Compound & Symmetry & Case & Method & Volume per atom [A^3/atom] & measured \\
\hline
trigonal WZrC & P3m1, no. 156 & - & PBE & 14.5 & - \\
trigonal Mg$_2$BaSb$_2$ & P$\bar{3}$m1, no. 164 & - & AM05 & 31.9 & volume 31.92 Å³/atom (diffraction) \\
ZnTe & F-43m & -2.4% biaxial strain in the (001) plane & PBEsol & 27.3 & unstrained ZnTe (F-43m): volume 28.08 Å³/atom (diffraction) \\
rhombohedral PbBaO$_3$ & R3m, no. 160 & - & r²SCAN & 15.9 & PbBaO3 (C2/m): volume 15.47 Å³/atom (diffraction) \\
CdTe & - & -1.5% biaxial strain parallel to (110) & Stillinger-Weber (force field) & 33.8 & unstrained CdTe (F-43m): volume 34.01 Å³/atom (diffraction) \\
cubic NiMgAs & F$\bar{4}$3m, no. 216 & - & LDA & 15.1 & - \\
tetragonal ordered Mg$_{0.5}$Zn$_{0.5}$S & P$\bar{4}$m2, no. 115 & - & PET-OMAD-S (machine-learned potential) & 20.8 & - \\
hcp Y & - & - & r²SCAN & 33.4 & volume 33.79 Å³/atom (diffraction) \\
hexagonal diamond Si & P63/mmc & - & MS2 & 20.1 & Si (Fd-3m): volume 20.02 Å³/atom (300 K, diffraction) \\
tetragonal SnBr$_4$ & I4/mmm, no. 139 & - & MACE-MPA-0+D3(BJ) (machine-learned potential) & 31.6 & SnBr4 (P21/c): volume 38.96 Å³/atom (diffraction) \\
2H-SnS2 & P-3m1 & -1% biaxial strain in the (0001) plane & PBE+D3(BJ) & 22.3 & - \\
cubic HgF$_2$ & - & - & PBEsol & 14.2 & volume 14.17 Å³/atom (diffraction) \\
hexagonal SiC & P$\bar{6}$m2, no. 187 & - & LDA & 8.9 & SiC (24-layer polytype, R3m): volume 10.37 Å³/atom (diffraction) \\
rock-salt NbC & Fm$\bar{3}$m, no. 225 & +3% biaxial strain parallel to (001) & MACE-MPA-0 (machine-learned potential) & 11.9 & unstrained NbC (Fm-3m): volume 11.16 Å³/atom (diffraction) \\
fluorite CdF2 & Fm-3m & - & PBEsol+D3 & 13.0 & volume 13.03 Å³/atom (diffraction) \\
tetragonal ordered Ta$_{0.5}$Nb$_{0.5}$P & P4/mmm, no. 123 & - & PBEsol & 15.8 & - \\
ZnSe & - & - & PBEsol & 22.4 & volume 22.55 Å³/atom (diffraction) \\
tetragonal MoTiC & I$\bar{4}$m2, no. 119 & - & PBEsol & 12.6 & - \\
antiperovskite Sr$_3$NSb & - & - & PBE & 28.2 & - \\
trigonal GaScYN$_3$ & P3m1, no. 156 & -1.5% biaxial strain parallel to (0001) & PET-MAD-S 1.6 (machine-learned potential) & 11.4 & - \\
cubic YP$_6$ & Pm$\bar{3}$m, no. 221 & - & LDA & 24.3 & - \\
NaCl-type NaH & - & - & PBE & 14.1 & volume 14.53 Å³/atom (diffraction) \\
antifluorite Li$_2$S & Fm$\bar{3}$m, no. 225 & - & LDA+SOC & 14.6 & volume 15.62 Å³/atom (diffraction) \\
CaF2-type CoSi$_2$ & - & -1% strain applied along the [001] axis & r²SCAN & 12.5 & unstrained CoSi2 (Fm-3m): volume 12.87 Å³/atom (diffraction) \\
rhombohedral YRbS$_2$ & R$\bar{3}$m, no. 166 & - & PBEsol & 26.4 & volume 26.95 Å³/atom (302 K, diffraction) \\
tetragonal SiTiN$_2$ & P4/nmm, no. 129 & - & PBEsol & 8.8 & - \\
CuAu-ordered Ga$_{0.5}$Al$_{0.5}$N & - & +1.6% biaxial strain parallel to (001) & LAK & 11.3 & - \\
trigonal AlGaInP$_3$ & P3m1, no. 156 & +2.4% strain applied along the [0001] axis & PBEsol & 22.2 & - \\
rutile SnO$_2$ & - & pressurized to 12 GPa & SevenNet-l3i5+D3(BJ) (machine-learned potential) & 11.7 & SnO2 (P42/mnm) at ambient pressure: volume 11.92 Å³/atom (diffraction) \\
cubic GaB$_3$As$_4$ & P$\bar{4}$3m, no. 215 & - & PBE+D4 & 15.7 & - \\
AlSb & - & pressurized to 8 GPa & r²SCAN & 26.3 & AlSb (F-43m) at ambient pressure: volume 28.86 Å³/atom (diffraction) \\
InTe-II & - & - & LDA & 28.1 & volume 29.22 Å³/atom (diffraction) \\